Calculated properties

Experimentally, Sn2Au7Cs4 (R-3m) has a = 6.844, c = 29.233 Å (structure determination).
Q: What does DFT-PBEsol give for Sn2Au7Cs4 (R-3m)?
A: The length of lattice vector a is 6.858 angstrom, the lattice constant c is 29.29 angstrom, the D_calc is 8.968 g/cm^3, the mean NN distance is 2.945 angstrom and the mean bond length at the Cs site for 17-fold coordination is 3.932 angstrom.

Task: estimate the DFT-PBE result for neutral V_{Te} (site 2 of 8) in Sb6SeTe8 (P1) (30-atom host supercell).
Answer: average outward breathing displacement of the defect's nearest neighbours -0.113 angstrom and largest displacement of a host atom 0.751 angstrom

Task: estimate the DFT-PBE result for Ba_{Rb} in LuRbSe2 (R-3m) (1/7 substitution) (remark: doubtful).
Answer: net spin magnetic moment per cell 0.218 Bohr magnetons and highest spin moment of any atom 0.019 Bohr magnetons

Q: What does DFT-PBE give for neutral V_{Se} (next to 4 Mg) in ordered Mg0.5Zn0.5S0.5Se0.5 (P3m1) (48-atom host supercell)?
A: The average outward breathing displacement of the defect's nearest neighbours is -0.277 angstrom and the largest displacement of a host atom is 0.291 angstrom.

Measurements on ZrO2 (tetragonal, P42/nmc) find a mean surface energy of 0.9 J/m² (nanostructure, surface enthalpy, nanocrystalline samples, area from XRD crystallite size, oxide melt solution calorimetry).
Q: What does DFT-PBE give for the (100) surface of ZrO2 (P42/nmc) (7.2 Å film)?
A: The surface energy σ is 1.0 J/m^2.

Q: What does DFT-PBEsol give for Si2CO6 (C222)?
A: The V/N is 12 Å^3/atom.

Task: estimate the DFT-PBEsol result for ordered In0.5Al0.5 (Pm).
Answer: D(E) averaged from about 0.4 eV below to about 0.4 eV above EF 0.415 states/eV per atom

Task: estimate the DFT-PBE result for As_{Te} (next to 2 Hg and 2 Zn) in ordered Cd0.25Hg0.5Zn0.25Te (Pmm2) (dopant: As, 25%).
Answer: length of lattice vector a 4.429 angstrom, lattice parameter b 9.103 angstrom, lattice constant c 6.443 angstrom, average distance from the dopant site to its 4 nearest neighbors 2.558 angstrom and relative change in volume per atom -6.569 %